DFT-PBE run on Sc2Ru2GeSi (space group Pmn21) finished: mean atomic volume = 16.6 Å3/atom
DFT-PBE run on Y6ScAlN8 (space group C2/m) (remark: doubtful: it includes the strain energy of another functional's geometry) finished: formation enthalpy = -1.57 eV/atom
DFT (r2SCAN) run on ordered Hf0.25Zr0.75O2 (space group No. 115), -2% axial strain in the [001] direction finished: calculated lowest direct bandgap = 4.569 eV
PW91 run on Ni2GaBi (space group No. 31), uniaxially strained by +1.5% along [001], zero transverse strain finished: calculated energy gap = 0.00 eV
DFT-PBEsol run on C11b Cr2Al (space group I4/mmm), +2% uniaxial strain along [110], other dimensions held finished: softest optical mode frequency at q = 0 (negative if unstable) = 207.6 cm-1
DFT-PBEsol run on cubic BaSnO3 (space group No. 221) finished: mean atomic volume = 14.0 Å3/atom; vs experiment: volume 13.87 Å³/atom (diffraction)
DFT (LDA) run on CoPdSi2 (space group No. 4), +1.2% axial strain in the [100] direction finished: mean atomic volume = 12.0 Å3/atom
DFT-PBEsol run on PbCaTi2O6 (space group No. 123), at 8 GPa finished: mean atomic volume = 11.3 Å3/atom
optB88-vdW run on WMoSe2Te2 (space group No. 156), under biaxial strain of -2% in the (0001) plane finished: energy difference ΔE with respect to the unstrained lattice = 10.96 meV per atom, direction-averaged in-plane stress σip (positive for tension) = -3.681 GPa
DFT-PBEsol run on BaS (space group No. 194), +0.8% axial strain in the [1-100] direction finished: energy difference ΔE with respect to the unstrained lattice = 0.304 meV per atom, stress along the uniaxial loading direction (positive for tension) = 0.424 GPa
DFT-PBEsol run on InGaAlSb3 (space group No. 1), chemically ordered, Imm2 finished: ΔE relative to the Cm configuration = 0.154 meV per atom
DFT (r2SCAN) run on B2 BePd (space group Pm-3m) (remark: doubtful) finished: electronic density of states near the Fermi level (within about 0.4 eV) = 0.322 states/eV per atom
DFT-PBEsol run on Sb4AlP2As3 (space group I-4m2) finished: formation enthalpy = 0.25 eV/atom
DFT-PBEsol run on La3ScO6 (space group No. 146), +1.6% biaxial strain in (0001), no Poisson relaxation finished: mean NN distance = 2.241 Å, shortest center-to-vertex distance in the La coordination polyhedron = 2.344 Å, longest La bond length in the first coordination shell = 2.558 Å
DFT-PBEsol run on In4P2AsSb (space group No. 8) (remark: doubtful) finished: elastic Debye temperature θD = 246.2 K
DFT-PBEsol run on LiTaO3 (space group No. 167), at 12 GPa finished: calculated lowest direct bandgap = 3.471 eV; vs experiment: LiTaO3 (R3c) at ambient pressure: smallest direct gap 4.9 eV (298 K)
DFT-PBE run on KCuCl2 (space group No. 123), keeping the AgCuCl2 lattice finished: mean NN distance = 2.699 Å, mean bond length between the K site and its 6 nearest neighbours = 2.702 Å
DFT-PBE run on CoAg (space group No. 194), collinear AFM, moments changing sign from one (11-20) plane to the next finished: theoretical density = 9.519 g cm⁻³, mean NN distance = 2.658 Å
PBE+U run on SVO4F (space group Pnma) finished: lattice constant a = 7.519 Å, cell parameter along the b axis = 6.384 Å, lattice parameter c = 7.509 Å
DFT-PBEsol run on CdCoO2 (space group No. 65) finished: largest local spin magnetic moment μ_spin = 2.454 Bohr magnetons
HSE06@PBE run on Si2GeO6 (space group No. 21), under biaxial strain of +1% in the (001) plane finished: calculated lowest direct bandgap = 6.443 eV
DFT-PBEsol run on MgGa2GeN4 (space group No. 82), +3% biaxial strain in (110), no Poisson relaxation finished: energy difference ΔE with respect to the unstrained lattice = 25.99 meV per atom, direction-averaged in-plane stress σip (positive for tension) = 11.29 GPa
DFT (r2SCAN) run on PtSSe (space group No. 1) (remark: doubtful: it includes the strain energy of another functional's geometry) finished: formation enthalpy = -0.43 eV/atom
DFT-PBEsol run on ScReC2 (space group P63/mmc) finished: theoretical density = 10.02 g cm⁻³, mean NN distance = 2.171 Å, lattice constant a = 3.023 Å, lattice parameter c = 10.69 Å, mean bond length between the Re site and its 6 nearest neighbours = 2.143 Å
MACE-MPA-0 (machine-learned potential) run on Ag2Al2SeS3 (space group No. 5), under biaxial strain of -3% in the (001) plane finished: mean atomic volume = 22.0 Å3/atom
DFT-PBE run on ordered InSb0.5As0.5 (space group No. 115) finished: incompressibility = 42 GPa
r2SCAN+D3(BJ) run on TeBr2 (space group No. 136), keeping the TeI2 lattice finished: mean NN distance = 2.807 Å, mean bond length between the Br site and its 2 nearest neighbours = 2.807 Å
PET-OMAD-S (machine-learned potential) run on ordered Ga0.5Al0.5N (space group No. 160) finished: GH = 107.3 GPa, modulus of elasticity (Hill average) = 270.5 GPa, C11 = 361.5 GPa, C12 = 116.8 GPa, C13 = 85.98 GPa, C33 = 391.9 GPa
Stillinger-Weber (force field) run on Cd4Hg2SeTe5 (space group No. 156), under biaxial strain of +1.2% in the (0001) plane finished: energy difference ΔE with respect to the unstrained lattice = 2.336 meV per atom, direction-averaged in-plane stress σip (positive for tension) = 0.941 GPa
DFT-PBEsol run on B2 VMn finished: mean atomic volume = 11.4 Å3/atom; vs experiment: volume 12.19 Å³/atom (diffraction)
DFT-PBEsol run on SnSiGe2 (space group P3m1) finished: lattice constant a = 4.101 Å, lattice parameter c = 20.36 Å, theoretical density = 4.906 g cm⁻³, mean NN distance = 2.476 Å, shortest center-to-vertex distance in the Sn coordination polyhedron = 2.572 Å, longest Sn bond length in the first coordination shell = 2.651 Å
MACE-MPA-0 (machine-learned potential) run on V3Co2NiSi3 (space group No. 156) finished: mean atomic volume = 13.7 Å3/atom